Rb9Cr2P4H5 (space group C2/m, No. 12)
functional: r2SCAN+rVV10
highest magnetic moment on any atom: 1.83 μB
saturation magnetisation μ_0M_s: 0.00 T
energy by which FM order is favored over the best competing order: -79.9 meV per magnetic atom

Ti3Fe4Pd2Ga3 (space group P-3m1, No. 164)
functional: r²SCAN
ρ_calc: 8.08 g/cm³
energy above the lowest-energy combination of other phases: 69 meV per atom
cohesive energy Ec: 4.49 eV/atom
density of states at the Fermi level: 0.58 per eV per atom

PtIn (space group P213, No. 198)
functional: PBE
ρ_calc: 13.91 g/cm³
energy above the lowest-energy combination of other phases: 79 meV per atom
cohesive energy Ec: 4.34 eV/atom
density of states at the Fermi level: 0.30 per eV per atom

K2Ag4Se3 (space group C2/m, No. 12)
functional: PBE
ρ_calc: 5.31 g/cm³
energy above the lowest-energy combination of other phases: -6 meV per atom
cohesive energy Ec: 2.71 eV/atom
density of states at the Fermi level: 0.01 per eV per atom

Cs3Au2I (space group Cmmm, No. 65)
functional: r2SCAN+rVV10
energy above the lowest-energy combination of other phases: 20 meV per atom

EuInAlS4 (space group Ama2, No. 40)
functional: r2SCAN+rVV10
volume: 23.6 Å^3/atom

Tl2CdCl4 (space group P4/mmm)
functional: HSE06
computed direct gap Eg^dir: 3.41 eV

NaCuNi2O6 (space group C2/m, No. 12), non-spin-polarized
functional: r²SCAN
enthalpy of formation: -0.94 eV/atom

Ba3Ge7S17 (space group P1, No. 1)
functional: HSEsol
computed band gap: 2.70 eV

BeAlGeN3 (space group Cc, No. 9)
functional: PBE
ρ_calc: 4.23 g/cm³
energy above the lowest-energy combination of other phases: 29 meV per atom
cohesive energy Ec: 5.28 eV/atom

RbLiMnI4 (space group I-4, No. 82)
functional: r2SCAN+U
volume: 42.8 Å^3/atom

Li2Ag2GeS4 (space group Pban, No. 50)
functional: the learned potential PET-MAD, at its own relaxed structure and not DFT's
MLIP-relaxed volume: 23.33 Å^3/atom
formation energy predicted by a machine-learning potential: -0.692 eV/atom
ΔE above competing phases (ML potential): 46 meV per atom

cobalt trifluoride (space group P21/c, No. 14)
functional: r2SCAN+U
volume: 12.3 Å^3/atom
experimental value: CoF3 (R-3c): volume = 12.09 Å³/atom (diffraction)

LaOsAs2 (space group Pmma)
functional: r²SCAN
computed band gap: 0.00 eV

BaZr2F10 (space group C2/c, No. 15)
functional: PBE0
computed direct gap Eg^dir: 9.76 eV
ρ_calc: 3.23 g/cm³
experimental value: BaZr2F10 (β): density = 4.35 g/cm³

ThTe2Se (space group P21/m, No. 11)
functional: HSEsol
computed direct gap Eg^dir: 1.10 eV
ρ_calc: 7.28 g/cm³